DFT results

LiAlP₂S₆, two-dimensional structure
functional: MS0
electron affinity: 3.3 eV

Mo₂RhNi [Pmmm], (110)-oriented surface, 6.6 Å film
functional: HISS
work function: 5.0 eV

NbRh [P4/mmm]
functional: r2SCAN meta-GGA
lattice constant a: 2.853 Å
lattice constant c: 3.842 Å
measured: a = 2.842, c = 3.809 Å (diffraction)

Zr₆AuSn [Pm3̄], antimony-on-tin substitution, 1 in 4
functional: r2SCAN meta-GGA
substitution energy: -0.3 eV

chalcopyrite-type CuPN₂, ruthenium-on-copper substitution, 25% Ru
functional: PBEsol+SOC
net spin moment of the cell: 0.990 μB
largest spin moment on one atom: 0.689 μB
largest orbital moment on one atom, in size: 0.049 μB

Ti₅Se₄ [I4/m]
functional: rev-vdW-DF2
density of states within about 0.4 eV of the Fermi level: 0.798 states/eV per atom

InGaS2Se [Cmc21], sheet, 3 layers
functional: DFT-LDA
cleavage energy: 0.2 J/m2

PdZn₃ [I4/mmm], (100)-oriented surface, 3.8 Å film
functional: DFT (PBEsol)
work function: 4.2 eV

NbMo₃Se₆Te₂ [P3m1], phosphorus-on-tellurium substitution (site 1 of 2), 1 in 8
functional: rVV10
substitution energy: 0.3 eV

AgAlO2 [I-42d], (110) surface, 7.0 Å film
functional: r2SCAN+D3(BJ)
ionization energy: 5.9 eV

NbPd₂, slab model of the (010) surface, about 10 Å thick
functional: DFT (PBEsol)
density of states within about 0.2 eV of the Fermi level: 0.882 states/eV per atom

GeSi₉C₂ [Pmm2], lead-on-silicon substitution (site 2 of 9), 1 in 36
functional: GFN1-xTB (tight binding)
density of states within about 0.4 eV of the Fermi level: 0.099 states/eV per atom

RbCl [R3m], sulfur-on-chlorine substitution (site 2 of 2), 25% S
functional: HSE06 hybrid DFT
calculated widest gap near the Fermi level: 3.170 eV
calculated gap between filled and empty levels: 0.000 eV
net spin moment of the cell: 1 μB
measured: undoped RbCl (NaCl type, Fm-3m): band gap 8.2 eV

In3AlP4 [R-3m], (11-20) surface, 3.8 Å film
functional: PET-OMAD-S (machine-learned potential)
surface energy: 0.6 J/m2

Y₂Pt₂GaSn₂ [P1]
functional: r2SCAN meta-GGA
volume: 21 Å³/atom

Ba₂CaFeSe₆ [C2/m]
functional: DFT (PBEsol)
lattice constant a: 9.481 Å
lattice constant b: 12.10 Å
lattice constant c: 6.702 Å
density: 5.157 g/cm³
mean distance to the nearest neighbour: 2.737 Å
mean distance from Fe to its 6 nearest neighbours: 2.614 Å

Sc₂RhGa₈ [Cmmm], yttrium-on-scandium substitution, 1 in 6
functional: r2SCAN meta-GGA
density of states within about 0.4 eV of the Fermi level: 0.305 states/eV per atom

Cs₆P₂Se₅S [Cm]
functional: r2SCAN meta-GGA
mean electron mass: 0.64 m_e

Mg5ZnGa4 [P4/mmm]
functional: HSEsol
density of states within about 0.4 eV of the Fermi level: 0.308 states/eV per atom

SrCaHgAs₂ [Cmc2₁], (010)-oriented surface, 17.0 Å film
functional: DFT (PBEsol)
electron affinity: 2.5 eV

LaNi2Ga [P63/mmc], (10-10) surface, 10.8 Å film
functional: HSE06 hybrid DFT
remark: doubtful
density of states within about 0.2 eV of the Fermi level: 0.520 states/eV per atom

BaCoO₃ [Cmcm]
functional: vdW-DF-C09
density of states within about 0.2 eV of the Fermi level: 0.868 states/eV per atom
spin polarisation near the Fermi level: -50.56 %
largest spin moment on one atom: 1.191 μB
measured: BaCoO3 (hexagonal, chains of face-sharing CoO6 octahedra, P63/mmc): ordered moment 0.53 μB (for Co, neutron powder diffraction)

rhombohedral Sb [R-3m], Co substituting for Sb, 1 in 32
functional: DFT-LDA
density of states within about 0.4 eV of the Fermi level: 0.390 states/eV per atom

MgZn₃Cd₂S₄Se₂ [P1]
functional: HSE06 hybrid DFT
onset of strong absorption (10 per μm): 4.270 eV
reflectance at 589 nm: 15.97 %
refractive index at 589 nm: 2.332
extinction coefficient at 589 nm: 0.000
refractive index at 193 nm: 2.533
extinction coefficient at 193 nm: 1.502